DFT results

monoclinic Na3Mg2SbO6 in C2/m, No. 12
functional: r²SCAN+rVV10
cell volume per atom: 10.9 A^3/atom

WS2, doped with 10^20.7 cm⁻³ Nb, grown at 925 °C with anion share 0.8 and 10^−3.5 bar of hydrogen, annealed at 425 °C
functional: our DFT code (r²SCAN)
remark: hydrogen from H2 or its compound with the anion, whichever gives it the lower chemical potential
common logarithm of the number of holes per cubic centimeter: 20.70
acceptor depth: 0.110 eV
chemical-potential supersaturation: -0.0442 eV

Ru Σ7(21-30) with B and Zr
functional: our DFT code (PBE)
boundary energy σ_GB: -0.225 J m⁻²
work of separation W_sep: 4.85 J m⁻²
embrittlement potency: 0.108 eV per solute

orthorhombic Pb3Ta2Nb2O13 in Pmma, No. 51, K at the Pb position
functional: r2SCAN
full width at half-maximum (FWHM) of the defect-related PL band at room temperature: 0.66 eV
Huang-Rhys factor of the defect: 19.3

BaCu2SnSe4 in Ama2
functional: HSE06
calculated smallest valence-to-conduction band separation at the same k-point: 1.53 eV
experiment: band gap 1.72 eV (powder)

HoIrSi in Pnma
functional: r2SCAN
enthalpy of formation: -1.17 eV atom⁻¹

PtBiSb in Pca21, (001) surface
functional: RPBE
adsorption energy of atomic hydrogen at the GGA-RPBE level: 0.08 eV
RPBE-calculated adsorption energy E_ads for CO: -0.56 eV
RPBE adsorption energy difference ΔE_H − ΔE_CO: 0.64 eV

trigonal Pt2In3 in P-3m1, No. 164, (01-11) face
functional: RPBE
RPBE-calculated adsorption energy E_ads for COOH: -0.28 eV
RPBE-calculated adsorption energy E_ads for HCOO: -0.87 eV
ΔE_COOH* − ΔE_HCOO* calculated with RPBE: 0.58 eV

orthorhombic KSrFe4P4 in Cmmm, No. 65
functional: r2SCAN
cell volume per atom: 18.3 A^3/atom

Na2Zn3PdCl12 in P-31m, (0001) surface
functional: band alignment in G0W0 (on r²SCAN's bands)
G0W0 ionization potential: 9.61 eV
G0W0 electron affinity of the most stable surface: 5.54 eV

tetragonal Hf4N5 in I4/m, No. 87
functional: r2SCAN
enthalpy of formation: -1.85 eV atom⁻¹

⅓ Cl + ⅓ H + ⅓ SiH3 on Si(111) at +2.7% strain
functional: VASP (HSE06)
ionisation potential I_p: 5.30 eV
EA: 4.32 eV

InP: the InP(110) surface with 2 O and 4 H added, and 1 P removed, structure 5af27c
functional: our DFT code (PBEsol)
E − E_initial: 0.32 eV

cubic CsKI2 in Fm-3m, No. 225
functional: r2SCAN
electronic contribution to the dielectric constant from r2SCAN: 3.16

orthorhombic Ir4Cd2B3 in Amm2, No. 38
functional: r²SCAN+rVV10
enthalpy of formation: -0.21 eV atom⁻¹

tetragonal KAg2Si2 in I4/mmm, No. 139, (112) face
functional: PBE
workfunction: 3.50 eV

ClV⁺ center in 3C-SiC with a back C atom under (−0.28, −0.28, +0.14)% strain
functional: our DFT code (r²SCAN)
zero-phonon line energy: 1.019 eV
Huang-Rhys factor S: 3.08
permanent dipole moment change Δμ_z: -1.83 D

cubic CsSrH3 in Pm-3m, No. 221
functional: DD-r²SCANH with spin-orbit coupling
calculated E_gap: 5.29 eV

GaSe with 10^17.5 nitrogen dopant atoms per cubic centimetre, synthesized at 600 °C with the anion share set to 0
functional: our DFT code (r²SCAN)
common logarithm of the number of holes per cubic centimeter: 16.23
acceptor depth: 0.236 eV
log10(compensating charge concentration [cm^-3]): 15.43
chemical-potential supersaturation: 0.984 eV

tetragonal NdNiSb2 in P4/nmm, No. 129
functional: r2SCAN
enthalpy of formation: -0.81 eV atom⁻¹

β′-AuZn, (110) face
functional: r2SCAN
workfunction: 4.85 eV

monoclinic PbOF in C2/c, No. 15, (100) face
functional: optB86b-vdW
E_surf: 0.36 J m⁻²

trigonal Sr3Ca3IrPt2 in P3m1, No. 156
functional: r2SCAN
enthalpy of formation: -0.57 eV atom⁻¹

GaP with 10^17 magnesium dopant atoms per cubic centimetre, synthesized at 900 °C with the anion share set to 0
functional: our DFT code (r²SCAN)
common logarithm of the number of holes per cubic centimeter: 16.98
acceptor depth: 0.0392 eV
chemical-potential supersaturation: -0.554 eV

rhombohedral C11H9O10 in R3, No. 146
functional: r2SCAN
magnetic moment per atom: 0.00 μB/atom

ThNi in Pnma
functional: r2SCAN
enthalpy of formation: -0.39 eV atom⁻¹

hexagonal YIr3B2 in P6/mmm, No. 191
functional: r²SCAN+rVV10
ρ_calc: 14.33 g cm⁻³
decomposition energy ΔE_d (compound minus competing phases): -42 meV atom⁻¹
E_coh: 7.37 eV atom⁻¹
DOS at E_F: 0.28 per eV per atom

magnesium–arsenic defect pair in the Ga32In4N36 lattice
functional: HSE06 level and multiphonon plus radiative capture, with detailed balance
DLTS peak temperature T_m: 600 K

hexagonal ThPt6B2 in P-6m2, No. 187
functional: r2SCAN
cell volume per atom: 16.8 A^3/atom

TlGaF6 in R-3
functional: optB86b-vdW
cell volume per atom: 13.3 A^3/atom

GaAs, doped with 10^20.35 cm⁻³ Be, grown at 900 °C with anion share 0.5
functional: VASP (PBEsol with hybrid band edges)
common logarithm of the number of holes per cubic centimeter: 20.15
chemical-potential supersaturation: 0.0385 eV

As impurity in strained Si(001) under Ga (ε = +4%, Δμ_Ga = −1.1 eV)
functional: our DFT code (r²SCAN)
excess surface free energy per unit area: 1.39 J m⁻²
mean surface stress τ: 0.107 N/m
absolute chemical potential offset from the nearest phase boundary: 0.62 eV
E_segr: -1.42 eV